DFT results

formula	space group	case	measured	method	calculated band gap [eV]
tetragonal zircon BiVO4	I41/amd	-	-	DFT-HSE06	3.68
full-Heusler Co2GeMn(110) surface	-	d_slab = 8.0 Å	bulk Co2GeMn (L21 Heusler, Fm-3m): band gap 0 eV (metallic, no gap)	DFT-PBEsol	0.00
BiSbSe2Te	#10	-	BiSbSe2Te (tetradymite solid solution, R-3m): band gap 0.3 eV (77 K, scanning tunneling spectroscopy)	HSE06@PBE	0.69
NbO3Pb	#221	-	-	DFT-PBEsol	0.00
AlInN4ScY(010) surface	#8	d_slab = 5.3 Å	-	DFT-PBE	0.81
NbW2(100) surface	#69	d_slab = 8.0 Å	-	DFT-PBEsol	0.00
GaS	-	two-dimensional (2D) nanosheet	-	HSE06@PBE	3.25
rhombohedral GeTe(11-20) surface	-	d_slab = 10.4 Å	bulk GeTe (R3m): optical gap 0.5 eV	revPBE+SOC	0.44
chalcopyrite AgGaS2(110) surface	-	d_slab = 4.0 Å	bulk AgGaS2 (chalcopyrite, I-42d): band gap 2.69 eV (300 K, direct)	HSE06@PBE	3.64
Al2InP3	#156	-	-	DFT-HSE06	2.12
In2SbCl	P-6m2	sheet, 3 layers	-	DFT-HSE06	0.00
AuAlTe2	P3m1	(11-20) surface, 6.6 Å film	-	DFT-r2SCAN	0.59
BaHfO6SrTi	#25	-	-	B3LYP	4.34
BiSbSnTe4	#160	-	-	r²SCAN+rVV10	0.40
zinc-blende AlAs	F-43m	-	band gap 2.2 eV (298 K)	DFT-PBE	1.50
Mo3S5Se	#8	-	-	DFT (LDA)	0.69